DFT results

YNb<sub>3</sub>O<sub>6</sub> (yttrium niobium oxide) (P-62m) by the RPA on formation and cohesion (on r²SCAN's orbitals) => RPA-calculated E<sub>form</sub> -2.92 eV/atom, atomisation energy per atom within the random phase approximation (RPA) 6.91 eV/atom
Na2B6Se3 (R-3c) by the RPA on formation and cohesion (on r²SCAN's orbitals) => RPA-calculated E<sub>form</sub> -0.39 eV/atom, atomisation energy per atom within the random phase approximation (RPA) 4.27 eV/atom
CaMgSe<sub>2</sub> (calcium magnesium selenide) (R-3m) by the RPA on formation and cohesion (on r²SCAN's orbitals) => RPA-calculated E<sub>form</sub> -1.89 eV/atom, atomisation energy per atom within the random phase approximation (RPA) 3.80 eV/atom
CoAlS<sub>3</sub> (cobalt aluminum sulfide) (Pnma) by the RPA on formation and cohesion (on r²SCAN's orbitals) (remark: from ferromagnetic hcp Co) => RPA-calculated E<sub>form</sub> -0.83 eV/atom
Sc<sub>6</sub>Hf<sub>2</sub>H<sub>15</sub> (scandium hafnium hydride) (Imm2) by the RPA on formation and cohesion (on r²SCAN's orbitals) => RPA-calculated E<sub>form</sub> -0.62 eV/atom, atomisation energy per atom within the random phase approximation (RPA) 3.72 eV/atom
Ti<sub>8</sub>C<sub>2</sub>N<sub>3</sub> (C2/m) by the RPA on formation and cohesion (on r²SCAN's orbitals) (remark: from hcp Ti) => RPA-calculated E<sub>form</sub> -1.21 eV/atom
β-silicon nitride (P6<sub>3</sub>/m) by the RPA on formation and cohesion (on r²SCAN's orbitals) => RPA-calculated E<sub>form</sub> -1.20 eV/atom, atomisation energy per atom within the random phase approximation (RPA) 5.84 eV/atom [observed: formation enthalpy = -828 kJ/mol, or -1.226 eV/atom (powder, 298.15 K, fluorine combustion calorimetry); Si3N4 (hexagonal): cohesive energy = 5.93 eV per atom (atomization energy from thermochemical data at 298 K)]
chalcopyrite magnesium silicon nitride by the RPA on formation and cohesion (on r²SCAN's orbitals) => RPA-calculated E<sub>form</sub> -1.29 eV/atom, atomisation energy per atom within the random phase approximation (RPA) 5.13 eV/atom
intermetallic Sc<sub>4</sub>PdPt (Pmc2<sub>1</sub>) by the RPA on formation and cohesion (on r²SCAN's orbitals) => RPA-calculated E<sub>form</sub> -0.81 eV/atom, atomisation energy per atom within the random phase approximation (RPA) 4.96 eV/atom
TaTiO<sub>3</sub>F<sub>3</sub> (R3) by the RPA on formation and cohesion (on r²SCAN's orbitals) (remark: from hcp Ti) => RPA-calculated E<sub>form</sub> -3.24 eV/atom
Ca<sub>2</sub>NI (R-3m) by the RPA on formation and cohesion (on r²SCAN's orbitals) => RPA-calculated E<sub>form</sub> -1.32 eV/atom, atomisation energy per atom within the random phase approximation (RPA) 3.59 eV/atom
yttrium dititanate (C2/m) by the RPA on formation and cohesion (on r²SCAN's orbitals) (remark: from hcp Ti) => RPA-calculated E<sub>form</sub> -3.54 eV/atom [observed: Y2Ti2O7 (Fd-3m): formation enthalpy = -3870 kJ/mol (powder, 298.15 K, oxide melt solution calorimetry)]